Simulation summary

DFT-PBEsol gives Ga1 Mg1 Ru1 [Cmcm, no. 63] (remark: without LO-TO splitting) a highest zone-center phonon of 353 cm-1.
HLE17 predicts that Cd1 F6 Mg1 Rb2 [Fm-3m, no. 225] ((001) plane strained biaxially by +2.25%) has a calculated smallest direct gap of 6.643 eV.
r²SCAN+SOC gives Au2 Si5 Sr2 Zn1 [Amm2, no. 38] (uniaxial strain ∥ [100]: -0.5%) a density of states within about 0.2 eV of the Fermi level of 0.345 states/eV per atom, an energy relative to the unstrained cell of 0.143 meV/atom and a uniaxial stress, positive in tension of -0.384 GPa.
DFT (r2SCAN) predicts that Cu2 Ga1 Rh1 [P4/mmm, no. 123] has a volume of 12.6 Å³/atom.
hybrid DFT (HSE06) predicts that Cr1 Rb1 S2 [R3m, no. 160] ((10-10) plane strained biaxially by -1%) has a lowest optical phonon at the zone centre (negative if imaginary) of 87.27 cm⁻¹.
rVV10 gives Br3 Sn1 Tl1 [R-3, no. 148] a bulk modulus of 14 GPa.
DFT (LDA) gives zinc-blende InSb [F-43m, no. 216] (uniaxial strain ∥ [110]: -2%) a volume of 33.4 Å³/atom. Experiment gives unstrained InSb (F-43m) a volume of 33.98 Å³/atom (diffraction).
SevenNet-l3i5 (machine-learned potential) predicts that Ag4 Se5 Te1 [I4/m, no. 87] has a shear modulus (Hill average) of 14.62 GPa, a Young's modulus (Hill average) of 40.47 GPa, an elastic constant C11 of 79.23 GPa, an elastic constant C12 of 43.77 GPa, an elastic constant C13 of 43.92 GPa and an elastic constant C33 of 104.0 GPa.